Computed values

With DFT-r2SCAN, we obtain for SnSi7 (tin silicide) (space group P-43m, #215) (on the lattice of GeSi7) an average nearest-neighbor distance of 2.349 Å and a Sn-site bond length averaged over the 4 nearest neighbours of 2.482 Å. With DFT (LDA), we obtain for cubic SrTiO3 (-0.8% biaxial strain in the (001) plane) an energy difference ΔE with respect to the unstrained lattice of 2.210 meV atom⁻¹ and an average in-plane stress (σ_xx + σ_yy)/2 (tensile > 0) of -3.576 GPa. With PET-OMat-S (machine-learned potential), we obtain for the Fe-Co-Pt compound Fe4Co3Pt (space group Cmmm, #65) (remark: without LO-TO splitting) a top zone-centre optical mode of 274 1/cm. Calculations on PbZnSe2 (lead zinc selenide) (space group P-6m2, #187) with DFT-HSE06 (remark: doubtful: the step to a band edge, which was taken from another method's bands, may not hold here) yield a calculated energy band gap of 0.59 eV. Calculations on Te3MoO12 (space group R-3, #148) (+1% biaxial strain in the (0001) plane, other dimensions held) with optB88-vdW (remark: doubtful) yield a harmonic mean of the directional hole effective masses of 2.243 m0. Calculations on SiSn (space group P3m1, #156) with PET-MAD-S 1.6 (machine-learned potential) yield a cell volume per atom of 27.4 Å3/atom. With DFT-PBEsol, we obtain for SrBaHfSnO6 (space group P4/mmm, #123) (remark: without LO-TO splitting) a top zone-centre optical mode of 788 1/cm. With PET-OMat-S (machine-learned potential), we obtain for W2MoO9 (tungsten molybdenum oxide) (space group P4/mmm, #123) an elastic stiffness coefficient c44 of 73.82 GPa, a ν (Hill average) of 0.244, a longitudinal wave speed c_L in a polycrystal of 8.055 km/s, a polycrystalline transverse sound velocity of 4.686 km/s and a Debye temperature (elastic) of 639.1 K. Calculations on a sheet of WS2 (tungsten sulfide) (-1% biaxial strain in its plane) with DFT-PBEsol yield an energy difference ΔE with respect to the unstrained lattice of 3.659 meV atom⁻¹ and an average in-plane stress (tensile positive) of -1.937 N/m. Calculations on Ta6GeSi (space group Pm-3, #200) (+1% biaxial strain in the (001) plane) with DFT-r2SCAN yield a D(E) averaged from about 0.2 eV below to about 0.2 eV above E_F of 0.974 states/eV per atom, an energy difference ΔE with respect to the unstrained lattice of 3.478 meV atom⁻¹ and an average in-plane stress (σ_xx + σ_yy)/2 (tensile > 0) of 3.537 GPa. With DFT-PBEsol, we obtain for Sr2FeNbO6 (space group P4/mmm) (+4.5% biaxial strain in the (110) plane) a calculated energy band gap of 0.00 eV. In experiments on unstrained Sr2FeNbO6 (cubic double perovskite, Fm-3m), the band gap is 2.06 eV. Calculations on ZrTi3Si4 (space group Pm) with DFT-PBE yield a D(E) averaged from about 0.2 eV below to about 0.2 eV above E_F of 0.314 states/eV per atom. With DFT-PBEsol, we obtain for MgCo6Si4Ge2 (space group P3m1, #156) (-1% biaxial strain in the (0001) plane) a D(E) averaged from about 0.4 eV below to about 0.4 eV above E_F of 0.511 states/eV per atom, an energy difference ΔE with respect to the unstrained lattice of 3.344 meV atom⁻¹ and an average in-plane stress (σ_xx + σ_yy)/2 (tensile > 0) of -4.323 GPa. With PET-OMAD-S+D3(BJ) (machine-learned potential), we obtain for GeSbSe (space group Pnna, #52) (+1.5% biaxial strain in the (001) plane) a cell volume per atom of 26.7 Å3/atom. Calculations on B2 CsBr (at 3 GPa) with DFT (LDA) yield a harmonic mean of the directional hole effective masses of 0.882 m0. With DFT-r2SCAN, we obtain for B-Ta2O5 (+6.75% shear strain between [001] and [010]) a calculated energy band gap of 3.59 eV. Experimentally, unstrained Ta2O5 (Amm2) has a band gap of 4.0 eV (powder, diffuse reflectance). With DFT-PBE, we obtain for the K-Mg-Bi compound KMgBi (space group P4/nmm, #129) (+2.25% shear strain between [100] and [001]) a calculated smallest valence-to-conduction band gap at the same k-point of 0.458 eV. Experiment gives unstrained KMgBi (P4/nmm) a band gap of 0.02 eV (single crystal, 5.2 K, scanning tunnelling spectroscopy). Calculations on SnGeO2 (space group Imma, #74) with DFT-HSE06 (remark: doubtful: it includes the strain energy of another functional's geometry) yield a relative energy E_rel (reference: P4/nmm ordering) of -10.43 meV atom⁻¹. Calculations on β-Si3N4 (+1.6% uniaxial strain along [0001]) with HSE06@PBE yield a calculated smallest valence-to-conduction band gap at the same k-point of 5.726 eV. In the lab, unstrained Si3N4 (γ, spinel, Fd-3m) shows a band gap of 5.05 eV. With r2SCAN+D3(BJ), we obtain for Sr2ScTaO6 (space group C2/c) (+0.5% biaxial strain in the (001) plane) an energy difference ΔE with respect to the unstrained lattice of 0.554 meV atom⁻¹ and an average in-plane stress (σ_xx + σ_yy)/2 (tensile > 0) of 1.447 GPa. With DFT-PBEsol, we obtain for Ni (space group Fm-3m, #225) (spins ferromagnetic) (remark: doubtful: the average over energy may be far from the value at the Fermi level itself, and can even change the other way) a D(E) averaged from about 0.4 eV below to about 0.4 eV above E_F of 1.513 states/eV per atom and a spin polarisation in the vicinity of the Fermi level of -67.44 %. With DFT-PBEsol, we obtain for YScInN3 (yttrium scandium indium nitride) (space group P3m1, #156) a cell volume per atom of 12.7 Å3/atom. With DFT-PBEsol, we obtain for Rb3Ca2Cl7 (rubidium calcium chloride) (space group I4/mmm, #139) (+1% biaxial strain in the (110) plane) a harmonic mean of the directional hole effective masses of 2.178 m0, an energy difference ΔE with respect to the unstrained lattice of 0.524 meV atom⁻¹ and an average in-plane stress (σ_xx + σ_yy)/2 (tensile > 0) of 0.335 GPa. Calculations on rhombohedral Ba2BiTaO6 (+2% uniaxial strain along [0001]) with PBE0@PBE yield a calculated smallest valence-to-conduction band gap at the same k-point of 4.471 eV. Experimentally, Ba2BiTaO6 (R-3) has a band gap of 3.2 eV (film, 40 nm, optical absorption). Calculations on TiPtSi2 (space group Pm) (+1% uniaxial strain along [100]) with PET-OMAD-S (machine-learned potential) yield an energy difference ΔE with respect to the unstrained lattice of 0.636 meV atom⁻¹ and a uniaxial stress σ (positive in tension) of 1.311 GPa. Calculations on PbGe3 (space group P-4m2) (on the lattice of SnGe3) with r2SCAN+rVV10 yield a D(E) averaged from about 0.2 eV below to about 0.2 eV above E_F of 0.079 states/eV per atom. With HSE06@PBE, we obtain for MgCd2HgTe4 (magnesium cadmium mercury telluride) (space group Cm, #8) a calculated energy band gap of 1.32 eV. Calculations on 33R-SiC (space group R3m) (+1% uniaxial strain along [1-100], other dimensions held) with DFT-PBE yield a calculated smallest valence-to-conduction band gap at the same k-point of 3.079 eV. In the lab, unstrained SiC (3C, F-43m) shows a smallest direct gap of 6.0 eV (298 K). Calculations on HfZr2TiO8 (hafnium zirconium titanium oxide) (space group Pm, #6) with DFT-PBE yield a CBM effective mass of 1.26 m0. With PBE0@PBE, we obtain for ZnSiS3 (space group Cc, #9) a calculated smallest valence-to-conduction band gap at the same k-point of 4.311 eV. Calculations on PbTiN2 (lead titanium nitride) (space group R-3m, #166) (at 15 GPa) with DFT-PBE yield a D(E) averaged from about 0.2 eV below to about 0.2 eV above E_F of 0.135 states/eV per atom. Calculations on the Au-Ag-Ga compound AuAgGa2 (space group Fm-3m, #225) with PBEsol+D3(BJ) yield a calculated energy band gap of 0.00 eV.